Ru2Ta3O10 (space group P42/mnm) was studied in r2SCAN, where its cell volume per atom equals 11.3 A^3/atom.
K3Rh9In3Sn8 (space group R-3m) was studied in r2SCAN+rVV10, where its cell volume per atom equals 23.3 A^3/atom.
Co2HgAs2 (space group I4/mmm) was studied in r2SCAN, where its cell volume per atom equals 20.8 A^3/atom.
MgZnSn2As4 (space group I-4, No. 82) was studied in r2SCAN+rVV10, where its cell volume per atom equals 26.1 A^3/atom.
Within r2SCAN+rVV10, PbGa3Te4 (space group C2/m, No. 12) is found to have a cell volume per atom of 32.3 A^3/atom.
TaNiRh (space group I4mm) was studied in r2SCAN, where its cell volume per atom equals 14.1 A^3/atom.
Li2MgCl4 (space group Fd-3m, No. 227) was studied in r2SCAN+rVV10, where its cell volume per atom equals 20.1 A^3/atom.
Within r2SCAN, RbAg2Au3 (space group P6/mmm, No. 191) is found to have a cell volume per atom of 21.9 A^3/atom.
Within r2SCAN, SrMg2Ga2N4 (space group P4/m, No. 83) is found to have a cell volume per atom of 12.8 A^3/atom.
KW2O4F5 (space group P2/c) was studied in HSE06+D3, where its cell volume per atom equals 14.3 A^3/atom.
Within r2SCAN, Li2MgPtTi2O8 (space group P43212, No. 96) is found to have a cell volume per atom of 10.7 A^3/atom.
GdTaO4 (space group P21/c, No. 14) was studied in r2SCAN, where its cell volume per atom equals 12.7 A^3/atom. When GdTaO4 (P2/c) is measured, the volume is 12.61 Å³/atom (diffraction).
AsP (space group Pnma, No. 62) was studied in vdW-DF3-opt2, where its cell volume per atom equals 21.9 A^3/atom.
Within r2SCAN, MnCo (space group Pm-3m, No. 221) is found to have a cell volume per atom of 11.5 A^3/atom.
Within r2SCAN, Ta27Se8S4 (space group C2/m, No. 12) is found to have a cell volume per atom of 19.2 A^3/atom.
Ni5Sb4O15 (space group P-3, No. 147) was studied in HSE06, where its cell volume per atom equals 10.6 A^3/atom.
Within r2SCAN, NaWO3 (space group R-3c, No. 167) is found to have a cell volume per atom of 11.5 A^3/atom. Experiment gives NaWO3 (Pm-3m) a volume of 11.50 Å³/atom (diffraction).
Within HSE06, SrZrSe3 (space group Pnma, No. 62) is found to have a cell volume per atom of 26.1 A^3/atom.
Within r2SCAN, Sc3Rh5B2 (space group P4/mbm) is found to have a cell volume per atom of 13.8 A^3/atom. As measured, it has a volume of 13.68 Å³/atom (diffraction).
Within r2SCAN, KY2CuS4 (space group Cmcm) is found to have a cell volume per atom of 22.7 A^3/atom. In the lab, KY2CuS4 (Cmcm) shows a volume of 22.50 Å³/atom (diffraction).
Within r2SCAN, LiMgZn2GaO5 (space group P21, No. 4) is found to have a cell volume per atom of 11.4 A^3/atom.
Within r2SCAN+rVV10, WRe3ON7H4 (space group P3m1, No. 156) is found to have a cell volume per atom of 9.0 A^3/atom.
RbF (space group P63/mmc, No. 194) was studied in r2SCAN+rVV10, where its cell volume per atom equals 21.7 A^3/atom. Experimentally, RbF (Fm-3m) has a volume of 22.43 Å³/atom (diffraction).
Within r2SCAN, Ti7GeO16 (space group Cm) is found to have a cell volume per atom of 11.3 A^3/atom.
Within r2SCAN+D4, Bi3Te2Se (space group P-3m1, No. 164) is found to have a cell volume per atom of 33.7 A^3/atom.
cotunnite HfO2 (space group Pnma, No. 62) was studied in r2SCAN, where its cell volume per atom equals 9.9 A^3/atom. In experiments on HfO2 (P21/c), the volume is 11.53 Å³/atom (diffraction).
InHf2NS2 (space group R-3m, No. 166) was studied in r2SCAN, where its cell volume per atom equals 19.0 A^3/atom.
Within PBEsol, Ni2PtGa3 (space group Cmmm, No. 65) is found to have a cell volume per atom of 15.0 A^3/atom.
Within r2SCANh, HgCd15Ge16N32 (space group P1, No. 1) is found to have a cell volume per atom of 13.0 A^3/atom.
Within r2SCAN, Hg3Ga2S6 (space group P21, No. 4) is found to have a cell volume per atom of 23.8 A^3/atom.
Fe6CoSb4 (space group P4/mmm, No. 123) was studied in r2SCAN, where its cell volume per atom equals 18.1 A^3/atom.
CaSnS2 (space group P21/m, No. 11) was studied in HSE06+D3, where its cell volume per atom equals 22.8 A^3/atom.